Task: estimate the r2SCAN result for kurgantaite (SrCaB₅O₉Cl·H₂O).
Answer: volume 10.4 Å³ per atom
In experiments on it, the volume is 10.34 Å³/atom (diffraction).

Q: What does r2SCAN give for YMn₂Ge₂ in I4/mmm?
A: The volume is 18.1 Å³ per atom.

Task: estimate the HSE06 result for ordered Cd₀.₇₅Zn₀.₂₅Se in P4̄3m.
Answer: calculated band gap 1.70 eV

Q: What does derived from diffusion Monte Carlo on cohesion (with LDA's fixed nodes) and from the RPA on formation and cohesion (on r2SCAN's orbitals) give for Li2SiSe3 in Cmc21?
A: The RPA underestimation of the cohesive energy is 0.23 eV atom⁻¹.

Q: What does r2SCAN give for the (112̄4) surface plane of DyZnGa in P6₃/mmc?
A: The E_surf is 1.34 J/m².

Q: What does derived from the RPA on formation and cohesion (on r2SCAN's orbitals) give for PbSiF₆ in R3̄m?
A: The formation energy per fluorine atom in the random phase approximation is -4.09 eV.

Task: estimate the r2SCAN result for the (0 0 1) surface plane of MoRu₂ in Cmcm.
Answer: E_surf 2.45 J/m²

Q: What does r2SCAN give for MgMnN2 in R-3m?
A: The elastic shear modulus is 173 GPa and the modulus of elasticity is 411 GPa.